Calculated properties

- AlB3P4 (space group P-43m, no. 215): MACE-MPA-0 (machine-learned potential) HV (empirical estimate) 8.238 GPa, isotropic aggregate VP 8.027 km s⁻¹, polycrystalline transverse sound velocity 4.375 km s⁻¹, Debye temperature from elastic constants 612.4 K
- zinc blende SnGe: GFN1-xTB (tight binding) HV (empirical estimate) 3.378 GPa, isotropic aggregate VP 4.107 km s⁻¹, polycrystalline transverse sound velocity 1.996 km s⁻¹, Debye temperature from elastic constants 219.1 K
- zinc blende InSb (space group F-43m, no. 216): rev-vdW-DF2 HV (empirical estimate) 2.633 GPa, isotropic aggregate VP 3.353 km s⁻¹, polycrystalline transverse sound velocity 1.802 km s⁻¹, Debye temperature from elastic constants 180.5 K; vs experiment: microindentation hardness = 220 kgf/mm², or 2.16 GPa, longitudinal speed of sound = 3.4 km/s, transverse speed of sound = 1.91 km/s (293 K), Debye temperature = 200 K (zincblende, from elastic constants)
- Al2AsP (space group F-43m, no. 216): PET-OMAD-S (machine-learned potential) HV (empirical estimate) 5.849 GPa, isotropic aggregate VP 6.442 km s⁻¹, polycrystalline transverse sound velocity 3.554 km s⁻¹, Debye temperature from elastic constants 423.1 K
- In4P3N (space group P-43m, no. 215): GFN1-xTB (tight binding) HV (empirical estimate) 3.731 GPa, isotropic aggregate VP 4.548 km s⁻¹, polycrystalline transverse sound velocity 2.257 km s⁻¹, Debye temperature from elastic constants 260.6 K
- InB3P4 (space group P-43m, no. 215): PBE (remark: doubtful) HV (empirical estimate) 10.56 GPa, isotropic aggregate VP 7.499 km s⁻¹, polycrystalline transverse sound velocity 4.318 km s⁻¹, Debye temperature from elastic constants 578.8 K
- Sn5Ge3 (space group P-43m, no. 215): GFN1-xTB (tight binding) HV (empirical estimate) 3.085 GPa, isotropic aggregate VP 3.988 km s⁻¹, polycrystalline transverse sound velocity 1.895 km s⁻¹, Debye temperature from elastic constants 205.2 K
- zinc blende BP (space group F-43m, no. 216): PET-OMat-S (machine-learned potential) HV (empirical estimate) 22.56 GPa, isotropic aggregate VP 10.89 km s⁻¹, polycrystalline transverse sound velocity 7.111 km s⁻¹, Debye temperature from elastic constants 1021 K; vs experiment: Knoop hardness = 32 GPa, Debye temperature = 985 K
- zinc blende GaN: MACE-MPA-0 (machine-learned potential) HV (empirical estimate) 14.78 GPa, isotropic aggregate VP 6.901 km s⁻¹, polycrystalline transverse sound velocity 4.055 km s⁻¹, Debye temperature from elastic constants 589.8 K; vs experiment: Knoop hardness = 1830 kgf/mm² (zincblende); GaN (P63mc): longitudinal speed of sound = 7.8 km/s (from the single-crystal elastic constants), transverse speed of sound = 4.44 km/s (from the single-crystal elastic constants); GaN (wurtzite, P63mc): Debye temperature = 600 K
- zinc-blende GaSb (space group F-43m): PBE+rVV10L HV (empirical estimate) 4.242 GPa, isotropic aggregate VP 3.970 km s⁻¹, polycrystalline transverse sound velocity 2.284 km s⁻¹, Debye temperature from elastic constants 244.3 K; vs experiment: microindentation hardness = 469 kgf/mm², longitudinal speed of sound = 4.26 km/s (298 K), transverse speed of sound = 2.52 km/s, Debye temperature = 269 K (from the low-temperature elastic constants, on a single crystal)
- diamond (C): CHGNet 0.3.0 (machine-learned potential) HV (empirical estimate) 37.10 GPa, isotropic aggregate VP 13.59 km s⁻¹, polycrystalline transverse sound velocity 8.380 km s⁻¹, Debye temperature from elastic constants 1541 K; vs experiment: Knoop hardness = 7000 kgf/mm² (diamond, natural), longitudinal speed of sound = 18 km/s (diamond, 293 K), transverse speed of sound = 12.8 km/s (diamond), Debye temperature = 2230 K (compiled low-temperature limit)
- diamond-cubic Ge (space group Fd-3m): LDA HV (empirical estimate) 7.385 GPa, isotropic aggregate VP 5.051 km s⁻¹, polycrystalline transverse sound velocity 3.009 km s⁻¹, Debye temperature from elastic constants 352.2 K; vs experiment: microindentation hardness = 7.85 GPa (single crystal), longitudinal speed of sound = 5.41 km/s, transverse speed of sound = 3.1 km/s (293 K), Debye temperature = 378 K (diamond)
- InN (space group F-43m, no. 216): LDA HV (empirical estimate) 8.278 GPa, isotropic aggregate VP 5.568 km s⁻¹, polycrystalline transverse sound velocity 2.768 km s⁻¹, Debye temperature from elastic constants 375.4 K; vs experiment: InN (P63mc): Debye temperature = 674 K (300 K); InN (wurtzite, P63mc): Knoop hardness = 1140 kgf/mm²
- diamond cubic Si (space group Fd-3m, no. 227): GFN1-xTB (tight binding) HV (empirical estimate) 7.068 GPa, isotropic aggregate VP 8.307 km s⁻¹, polycrystalline transverse sound velocity 4.697 km s⁻¹, Debye temperature from elastic constants 555.2 K; vs experiment: microindentation hardness = 11.27 GPa, longitudinal speed of sound = 9 km/s (293 K), transverse speed of sound = 5.41 km/s, Debye temperature = 645 K (diamond, 300 K)
- In4SbAs3 (space group P-43m, no. 215): PET-MAD-S 1.6+D3(BJ) (machine-learned potential) HV (empirical estimate) 3.393 GPa, isotropic aggregate VP 3.838 km s⁻¹, polycrystalline transverse sound velocity 1.991 km s⁻¹, Debye temperature from elastic constants 214.7 K
- AlAs (space group Pa-3): GFN1-xTB (tight binding) HV (empirical estimate) 5.354 GPa, isotropic aggregate VP 5.118 km s⁻¹, polycrystalline transverse sound velocity 2.850 km s⁻¹, Debye temperature from elastic constants 351.8 K; vs experiment: AlAs (F-43m): longitudinal speed of sound = 5.7 km/s (approximate, derived from GaAs/AlAs superlattice line frequencies with elastic model, along growth axis, Raman folded acoustic phonons), Debye temperature = 416 K (single crystal); AlAs (sphalerite, F-43m): microindentation hardness = 5 GPa (50 g load)